Computed values

| Formula | Symmetry | System | Theory | Remark | Result | measured |
|---|---|---|---|---|---|---|
| AlAsO4 | I-4 | - | r2SCAN meta-GGA | - | lattice parameter a 5.093 Å; cell length c 7.570 Å; density 2.806 g cm⁻³; average nearest-neighbor distance 1.693 Å; shortest distance between aluminum and a neighbouring atom 1.747 Å | AlAsO4 (trigonal, P3121): density = 3.359 g/cm³ |
| AgCuMgSnTe4 | I-4 | - | r²SCAN+D3(BJ)-ATM | - | calculated minimum direct band gap 0.382 eV | - |
| BaCaPCl | R3m | - | GGA-PBEsol | - | lowest optical phonon frequency at Γ (imaginary shown as negative) 88.06 cm⁻¹; mean electronic dielectric constant ε_∞ 5.900; average κ_L at 300 K 1.237 W/(m·K); κ_L perpendicular to c at 300 K 1.500 W/(m·K); κ_L along the c axis at 300 K 0.711 W/(m·K); directionally averaged lattice thermal conductivity at 300 K without isotope scattering 1.241 W/(m·K) | - |
| La4SnSe3 | I4/mmm | - | OFR2 | - | electronic DOS in a window of about ±0.4 eV centered on the Fermi energy 0.457 states/eV per atom | - |
| CdZnSe2 | I-42d | - | M06 | - | calculated bandgap 2.38 eV | CdZnSe2 (alloy, F-43m): band gap = 2.1 eV (experimental value quoted from Adachi's 2009 compilation) |
| In2Al2P3As | R3m | +3% biaxial strain in the (0001) plane | optB86b-vdW | - | mean atomic volume 24.9 Å³ per atom | - |
| Cd3HgTe4 | R3m | at 0.5 GPa | PET-MAD-S 1.6 (machine-learned potential) | without LO-TO splitting | highest-frequency Γ mode without LO–TO splitting 158 cm⁻¹ | - |
| NaTlSe2 | P-6m2 | - | r2SCAN meta-GGA | - | mean atomic volume 29.2 Å³ per atom | - |
| Co3IrGe4 | Pm | - | r2SCAN meta-GGA | - | mean atomic volume 13.5 Å³ per atom | - |
| BaCa3CdTe5 | Cm | - | AM05 | - | calculated minimum direct band gap 1.492 eV | - |
| TiNi2In | Fm-3m | - | r2SCAN meta-GGA | - | bulk modulus 164 GPa | - |
| NiIn2 | I4/mcm | - | DFT-LDA | doubtful | electronic DOS in a window of about ±0.2 eV centered on the Fermi energy 0.434 states/eV per atom | - |
| LaLuNb2S8 | I-4 | - | r2SCAN meta-GGA | - | E_form -1.50 eV atom⁻¹ | - |
| NaLiCo2O4 | R-3m | 1 + 1 superlattice | r2SCAN meta-GGA | - | electron band mass 1.36 m0 | - |
| NbPtAl2 | P4/mmm | -0.75% uniaxial strain along [001] | SCAN | doubtful: it relaxed to a cell whose proportions differ from the given one's by over 8% | mean atomic volume 15.2 Å³ per atom | - |
| NbRu5 | P-62m | - | LAK | - | electronic DOS in a window of about ±0.2 eV centered on the Fermi energy 1.035 states/eV per atom | - |
| MgNi2B2 | I4/mmm | - | GGA-PBEsol | - | lowest optical phonon frequency at Γ (imaginary shown as negative) 219.9 cm⁻¹; basal-plane resistivity due to electron-phonon scattering at 300 K 15.58 μΩ-cm; phonon contribution to the c-axis resistivity at 300 K 12.40 μΩ-cm; electron-phonon mass enhancement parameter λ 0.399; electron mean free path at 300 K 6.210 nm | - |
| Ba3Sn2S7 | I4/mmm | - | HSE06 hybrid DFT | - | calculated bandgap 0.00 eV | - |
| TiV2Au | F-43m | - | HSE06 hybrid DFT | - | calculated bandgap 0.00 eV | - |
| Si4GeSn3 | Cmm2 | - | DFT-LDA | without LO-TO splitting | highest-frequency Γ mode without LO–TO splitting 437 cm⁻¹ | - |
| MgZn2S2Te | Imm2 | - | PBEsol+D3 | - | electron band mass 0.16 m0 | - |
| Na3H2F | I4/mmm | - | TPSS | doubtful: it includes the strain energy of another functional's geometry | E_form -1.06 eV atom⁻¹ | - |
| CaLaS2 | P4/mmm | - | LDA+SOC | - | electronic DOS in a window of about ±0.2 eV centered on the Fermi energy 0.325 states/eV per atom; average Fermi velocity 7.062 10⁵ m/s | - |
| Ni4Ag | R-3m | on the lattice of Pd4Ag | GGA-PBEsol | without LO-TO splitting | highest-frequency Γ mode without LO–TO splitting 189 cm⁻¹ | - |